1. monoclinic NiCo₂MoSi₅ [No. 8]: PBEsol density of states within about 0.2 eV of the Fermi level 0.156 states/eV per atom
2. hexagonal SnCuLa₃Se₇ [No. 173]: PBEsol volume 25 Å³/atom
3. monoclinic BiO₂ [No. 15], +2% (001) biaxial strain: LDA calculated band gap 1.0 eV [expt.: unstrained BiO2 (C2/c): band gap 2.0 eV (powder)]
4. tetragonal TiSrBaS₄ [No. 107], using the BaSrZrS₄ cell parameters: r2SCAN calculated smallest direct gap 0.493 eV
5. C26H26F2N2S3 [P-1]: PBEsol+D3(BJ) calculated band gap 1.1 eV
6. orthorhombic TiBaO₃: HSE06 electron effective mass 0.72 m_e [expt.: TiBaO3 (P4mm): electron mass 6.5 m_e]
7. Re5Fe [Cmmm], on the lattice of Mn5Fe: r2SCAN Poisson's ratio (Hill average) 0.321, longitudinal speed of sound in a polycrystal 6.139 km/s, transverse speed of sound in a polycrystal 3.155 km/s, elastic Debye temperature 447.8 K
8. monoclinic Hg₆S₂SeTe₃ [No. 12]: PET-OMat-S (machine-learned potential) (remark: without LO-TO splitting) highest zone-center phonon 136 cm-1
9. orthorhombic Au₂KPSe₄ [No. 23]: r2SCAN electron effective mass 0.78 m_e
10. rhombohedral Re₄V₉ [No. 166]: r2SCAN density of states within about 0.4 eV of the Fermi level 1.066 states/eV per atom
11. monoclinic NbMoCN [No. 12]: PBEsol formation energy -0.6 eV/atom
12. LiN3 [R-3m]: G0W0+BSE binding energy of the lowest direct exciton 3.261 eV, refractive index at 589 nm with excitons 1.696
13. rhombohedral SnZrHfSe₆ [No. 148]: SOGGA11 calculated band gap 0.3 eV
14. LiNbF6 [R-3]: vdW-DF-cx (remark: doubtful: it relaxed to a cell whose proportions differ from the given one's by over 8%) bulk modulus 17 GPa
15. CuZnAs [P63mc]: r2SCAN density of states within about 0.2 eV of the Fermi level 0.050 states/eV per atom, shear modulus (Hill average) 30.00 GPa, Young's modulus (Hill average) 80.07 GPa, elastic constant C11 158.4 GPa, elastic constant C12 88.82 GPa, elastic constant C13 40.28 GPa
16. trigonal Ni₁₂V₂Si₇ [No. 147], using the Hf₂Ni₁₂Si₇ cell parameters: r2SCAN density of states within about 0.4 eV of the Fermi level 0.510 states/eV per atom, spin polarisation near the Fermi level -8.31 %, largest spin moment on one atom 2.284 μB
17. tetragonal Pt₂ZrLi [No. 123]: TM volume 16 Å³/atom
18. trigonal PdCo₅ [No. 164]: EAM (force field) elastic constant C44 53.74 GPa, Poisson's ratio (Hill average) 0.351, longitudinal speed of sound in a polycrystal 5.250 km/s, transverse speed of sound in a polycrystal 2.514 km/s, elastic Debye temperature 368.4 K
19. rhombohedral V₆C₃P [No. 146]: GFN1-xTB (tight binding) volume 11 Å³/atom
20. rhombohedral HgV [No. 166]: vdW-DF-cx (remark: not the ground state; doubtful: it includes the strain energy of another functional's geometry) energy relative to the P21/m structure 152.1 meV/atom
21. orthorhombic ordered In₀.₇₅Ga₀.₂₅As [No. 38], +1.5% (001) biaxial strain: HSE06 volume 29 Å³/atom
22. tetragonal AgNa₂PS₄ [No. 82]: r2SCAN volume 22 Å³/atom
23. SrPdFeAl5 [Imm2]: r2SCAN volume 19 Å³/atom
24. rhombohedral Pd₆Se [No. 166], +1% [11̄00] uniaxial strain: r2SCAN lattice constant a 4.456 Å, lattice constant c 18.99 Å, density 11.06 g/cm³, mean distance to the nearest neighbour 2.630 Å, shortest distance from Pd to its first shell of neighbours 2.556 Å, longest distance from Pd to its first shell of neighbours 3.226 Å
25. InGa2AlSb4 [I-4]: r2SCAN electron effective mass 0.04 m_e
26. NiO, two-dimensional crystal: PBEsol density of states within about 0.2 eV of the Fermi level 0.703 states/eV per atom, spin polarisation near the Fermi level -38.33 %, largest spin moment on one atom 0.851 μB
27. In4NPSb2 [R3m], +3% biaxial strain in the (0001) plane, other dimensions held: LDA density of states within about 0.2 eV of the Fermi level 0.145 states/eV per atom, energy relative to the unstrained cell 17.63 meV/atom, mean in-plane stress, positive in tension 3.321 GPa
28. tetragonal ZnLa₃N [No. 123]: SevenNet-0 (machine-learned potential) shear modulus (Hill average) 16.29 GPa, Young's modulus (Hill average) 44.22 GPa, elastic constant C11 71.22 GPa, elastic constant C12 39.12 GPa, elastic constant C13 45.71 GPa, elastic constant C33 62.04 GPa
29. tetragonal CuAlCo₅ [No. 107], -0.8% (001) biaxial strain: PBEsol volume 11 Å³/atom
30. orthorhombic Mn₂N [No. 60], NM calculation: LDA (remark: doubtful: it includes the strain energy of another functional's geometry) energy relative to the ferromagnetic start -28.73 meV per Mn atom
31. tetragonal AuLuP₂ [No. 129]: r2SCAN formation energy -0.7 eV/atom
32. rhombohedral Hf₂SnSrO₆ [No. 146]: DD-r²SCANH calculated smallest direct gap 4.985 eV